Simulation summary

We ran hybrid DFT (HSE06) on NiMoB (P4/nbm) and found that its DOS within ~0.4 eV of E_F is 0.488 states/eV per atom.
We ran DFT-PBEsol on In substituting for Al (13-fold site) in Ti6Pt7Al16 (Fm-3m) (1 in 16) and found that its DOS within ~0.4 eV of E_F is 0.348 states/eV per atom.
When the point defect Zn_Si (next to 1 Ge, 4 Mo, 4 Si and 1 W) in W₂MoGe₃Si₃ (Fmm2) (substituted fraction x = 1/12) is calculated with DFT-PBEsol (remark: doubtful: it relaxed to a cell whose proportions differ from the given one's by over 8%), the DOS within ~0.4 eV of E_F is 0.250 states/eV per atom.
In the lab, DyRh2Si2 (I4/mmm) shows an ordered moment of 9.9 μB (for Dy, neutron powder diffraction). We ran r2SCAN-L on DyRh₂Si₂ (I4/mmm) and found that its DOS within ~0.4 eV of E_F is 0.750 states/eV per atom, its spin polarisation near the Fermi level is -46.27 % and its largest local magnetic moment (spin contribution) is 4.479 μ_B.
We ran hybrid DFT (HSE06) on ZrIrGa₅ (P4/mmm) and found that its DOS within ~0.4 eV of E_F is 0.302 states/eV per atom.
When the point defect V_La× in CaLa₂Cu₄Si₄ (Immm) (supercell size: 33 atoms) is calculated with MS-B86bl, the DOS within ~0.4 eV of E_F is 0.459 states/eV per atom.
When the point defect Tiᵢ× in Ti₆N₂O (P3̄1m) (supercell size: 27 atoms) is calculated with hybrid DFT (HSE06), the DOS within ~0.4 eV of E_F is 0.369 states/eV per atom.
We ran HISS on Pd₉GaSn₂ (P4/mmm) and found that its DOS within ~0.4 eV of E_F is 0.391 states/eV per atom, its Voigt–Reuss–Hill shear modulus is 55.34 GPa, its E_VRH is 149.7 GPa, its C11 is 218.6 GPa, its C12 is 146.1 GPa and its C13 is 142.8 GPa.
When Au2CuGa2 (Fmm2) is calculated with optB88-vdW, the DOS within ~0.4 eV of E_F is 0.301 states/eV per atom.
When Sc₅Te₃ (P6₃/mcm) is calculated with LDA (VWN), the DOS within ~0.4 eV of E_F is 0.910 states/eV per atom.
When Ta substituting for Cu in Cu2Al3 (P-3m1) (1 in 18) is calculated with mBEEF, the DOS within ~0.4 eV of E_F is 0.273 states/eV per atom.
When Fe₈Co₅Ni₃ (P4mm) is calculated with DFT (r2SCAN), the DOS within ~0.4 eV of E_F is 0.746 states/eV per atom, the spin polarisation near the Fermi level is -63.62 % and the largest local magnetic moment (spin contribution) is 3.131 μ_B.
We ran N12 on Sc₂Ga₅Al (Pbam) and found that its DOS within ~0.4 eV of E_F is 0.377 states/eV per atom.
When the point defect Si_Ge (8-fold site) in Pd₂₅Ge₉ (P3̄) (substituted fraction x = 1/9) is calculated with hybrid DFT (HSE06), the DOS within ~0.4 eV of E_F is 0.326 states/eV per atom.
We ran LAK on the point defect V_Fe× (site 1 of 3) in Fe₃AlN₄ (R3m) (supercell size: 32 atoms) (remark: doubtful) and found that its DOS within ~0.4 eV of E_F is 0.395 states/eV per atom, its spin polarisation near the Fermi level is 18.42 %, its net spin magnetisation per cell is 11.15 μ_B and its largest local magnetic moment (spin contribution) is 3.212 μ_B.
When Ni3Sn-type Ti₃In is calculated with DFT (r2SCAN), the DOS within ~0.4 eV of E_F is 1.125 states/eV per atom.
We ran DFT-PBEsol on Rh₃CoNi₁₂ (P4/mmm) and found that its DOS within ~0.4 eV of E_F is 1.554 states/eV per atom, its spin polarisation near the Fermi level is -42.53 %, its Voigt–Reuss–Hill shear modulus is 106.5 GPa, its E_VRH is 277.4 GPa, its C11 is 320.6 GPa and its C12 is 191.7 GPa.
We ran r2SCAN+SOC on La₂IrPt₃Ga₄ (C222) and found that its DOS within ~0.4 eV of E_F is 0.519 states/eV per atom.
We ran DFT (r2SCAN) on the point defect Al_Ni (14-fold site) in dinickel germanide (P6₃/mmc) (x_Al = 25%) and found that its DOS within ~0.4 eV of E_F is 0.326 states/eV per atom.
When CuRhCo₁₂Pd₂ (Imm2) is calculated with DFT (r2SCAN), the DOS within ~0.4 eV of E_F is 0.635 states/eV per atom, the spin polarisation near the Fermi level is -60.75 % and the largest local magnetic moment (spin contribution) is 2.054 μ_B.
We ran BLYP on Mg substituting for Co in Co2ZrSi2 (I4/mmm) (1 in 10) and found that its DOS within ~0.4 eV of E_F is 0.586 states/eV per atom.
When a neutral Ag-on-Cu antisite in Ag4Cu (I4/mmm) (25-atom cell) is calculated with HSEsol, the DOS within ~0.4 eV of E_F is 0.222 states/eV per atom.
When the point defect V_Ta× (site 1 of 2) in Ta₂W₂SSe₇ (P3m1) (supercell size: 48 atoms) is calculated with vdW-DF3-opt2, the DOS within ~0.4 eV of E_F is 0.325 states/eV per atom.
We ran DFT (r2SCAN) on Ba₄CuAgAu₂O₈ (I4/mmm) and found that its DOS within ~0.4 eV of E_F is 0.619 states/eV per atom and its ΔH_mix relative to Ba₂CuAuO₄ (P4/mmm) and Ba₂AgAuO₄ (P4/mmm) is -7.463 meV atom⁻¹.